| Crystal | Symmetry | System | Functional | Remark | Result | experimental value |
|---|---|---|---|---|---|---|
| TaNbSb2 | Cm | - | PET-OMAD-S (machine-learned potential) | without LO-TO splitting | ω_max(Γ) 245 cm⁻¹ | - |
| monoclinic WMoSi4 | C2/m | +1% strain applied along the [100] axis | PET-OMat-S (machine-learned potential) | - | average volume per atom 13.7 Å³ per atom | - |
| tetragonal SnGe2Te3 | I4/mmm | external pressure of 1.5 GPa | revPBE | - | computed VBM–CBM gap 0.00 eV | - |
| triclinic CuHfF6 | P-1 | sheared by +1.5% between the [100] and [010] axes | PBEsol | - | average nearest-neighbor distance ⟨dNN⟩ 1.982 angstrom; shortest center-to-vertex distance in the F coordination polyhedron 1.970 angstrom; distance from fluorine to the furthest atom in its first coordination sphere 2.032 angstrom | - |
| monoclinic MgZn2O3 | Cm | Cm-ordered, unlike-pair fraction 50% | rVV10 | - | computed VBM–CBM gap 1.56 eV | MgZn2O3 (alloy, P63mc): band gap = 3.99 eV (film, optical transmission) |
| molybdenum diselenide | - | 2D sheet, biaxially strained in plane by +0.75% | Stillinger-Weber (force field) | - | E_strained − E_unstrained 1.478 meV atom⁻¹; avg. in-plane σ2D (tension > 0) 0.982 N/m | - |
| trigonal CoAg2Al3 | P3m1 | - | EAM (force field) | doubtful: it relaxed to a cell whose proportions differ from the given one's by over 8% | lowest q = 0 optical phonon frequency ν_opt (minus sign if imaginary) 41.07 cm⁻¹ | - |
| monoclinic TiSnS4 | Pc | (001)-plane biaxial strain: +2.4% | PET-OMat-S (machine-learned potential) | doubtful: it relaxed to a cell whose proportions differ from the given one's by over 8% | E_strained − E_unstrained 3.186 meV atom⁻¹; avg. in-plane stress (+ = tension) 0.739 GPa | - |
| AlIn3O6 | R3 | - | PBEsol | - | conduction-band effective mass 0.20 m_0 | - |
| Nb2ZrN3 | P2/m | - | r2SCAN | - | mean distance d_avg of the 6 nearest atoms from the Nb site 2.230 angstrom | - |
| trigonal Mn2TeSe | P3m1 | ferromagnetic order | PBEsol | - | largest single-site spin moment (m_max) 4.229 μB | - |
| Cu2InAlO4 | P-3m1 | -1.6% biaxial strain in the (0001) plane | PBEsol | - | conduction-band effective mass 0.52 m_0 | - |
| Ge2S2TeSe | - | sheet, +0.8% biaxial strain in its plane | revPBE | - | N(E) within ~0.2 eV of EF 0.299 states/eV per atom | - |
| rhombohedral BaPbS2 | R-3m | -3% strain applied along the [11-20] axis | PBEsol | - | unit-cell edge length c 21.45 angstrom; mass per unit volume 5.936 g/cm³; average nearest-neighbor distance ⟨dNN⟩ 3.024 angstrom; shortest center-to-vertex distance in the Pb coordination polyhedron 2.995 angstrom; distance from lead to the furthest atom in its first coordination sphere 3.025 angstrom; average transverse strain 0.963 % | - |
| hexagonal HfCo3P2 | P6/mmm | - | r2SCAN | doubtful | E_form -0.61 eV atom⁻¹ | - |
| orthorhombic HfZr2Ta3N6 | Pmm2 | - | MACE-MPA-0 (machine-learned potential) | - | E_form -1.35 eV atom⁻¹ | - |
| ScLuAl2O6 | P-3m1 | - | PBE | - | conduction-band effective mass 0.42 m_0 | - |
| orthorhombic CdHgSeTe | Pmm2 | sheared by +5.4% between the [001] and [010] axes | Stillinger-Weber (force field) | - | E_strained − E_unstrained 6.726 meV atom⁻¹; stress in shear 1.294 GPa | - |
| gold | - | - | r2SCAN | - | N(E) within ~0.2 eV of EF 0.272 states/eV per atom; ⟨vF⟩ 14.16 10⁵ m/s; G_Hill 18.35 GPa; E_Hill 52.94 GPa; C11 169.2 GPa; C12 147.5 GPa | shear modulus = 28.5 GPa (polycrystal, hard-drawn), Young's modulus = 78.5 GPa (fcc), C11 = 191 GPa (cubic, 298 K), C12 = 157 GPa (fcc, single crystal, 298 K) |
| Li6CS | P-6m2 | -1.5% biaxial strain in the (0001) plane | PBE | - | N(E) within ~0.2 eV of EF 0.109 states/eV per atom; E_strained − E_unstrained 2.362 meV atom⁻¹; avg. in-plane stress (+ = tension) -1.900 GPa | - |
| Rb4FeSbCl12 | P4/mmm | -3% biaxial strain in the (001) plane | PBE | - | unit-cell edge length a 7.044 angstrom; unit-cell edge length c 10.97 angstrom; mass per unit volume 2.882 g/cm³; average nearest-neighbor distance ⟨dNN⟩ 2.631 angstrom; shortest center-to-vertex distance in the Cl coordination polyhedron 2.390 angstrom; distance from chlorine to the furthest atom in its first coordination sphere 2.448 angstrom | - |
| NaCl-type scandium phosphide | - | - | PW91 | - | average volume per atom 18.7 Å³ per atom | volume = 18.74 Å³/atom (diffraction) |
| cubic GeSiO4 | F-43m | - | HSE06@PBE | - | computed VBM–CBM gap 6.20 eV | - |
| tetragonal ScBiO2Te | I4mm | (110) plane strained biaxially by -3%, remaining dimensions unchanged | PBEsol | - | E_strained − E_unstrained 22.95 meV atom⁻¹; avg. in-plane stress (+ = tension) -7.128 GPa | - |
| monoclinic SnGe4C | C2 | - | SevenNet-l3i5 (machine-learned potential) | - | E_form 0.44 eV atom⁻¹ | - |
| cubic HfZrMo4 | F-43m | - | r2SCAN+D3(BJ)-ATM+SOC | - | average volume per atom 18.0 Å³ per atom | - |
| CuAu-ordered Ga2PAs | P-4m2 | - | RPBE | - | lowest q = 0 optical phonon frequency ν_opt (minus sign if imaginary) 86.92 cm⁻¹ | - |
| cubic Zr4C3N | Pm-3m | - | PBEsol | - | E_form -1.23 eV atom⁻¹ | - |
| hexagonal vanadium mononitride | P63mc | (0001) plane strained biaxially by +1.5%, remaining dimensions unchanged | PBE | - | density of states at the Fermi level 0.535 states/eV per atom; ⟨vF⟩ 2.183 10⁵ m/s; E_strained − E_unstrained 6.312 meV atom⁻¹; avg. in-plane stress (+ = tension) 6.127 GPa | - |
| cubic HfO2 | Fm-3m | - | LDA | - | average volume per atom 10.4 Å³ per atom | volume = 11.15 Å³/atom (diffraction) |
| orthorhombic LuGaPb | Imma | - | MACE-MPA-0 (machine-learned potential) | - | E_form -0.17 eV atom⁻¹ | - |
| 1T-tin(IV) selenide | - | (0001)-plane biaxial strain: +1% | PBE+D3(BJ) | without LO-TO splitting | ω_max(Γ) 236 cm⁻¹ | - |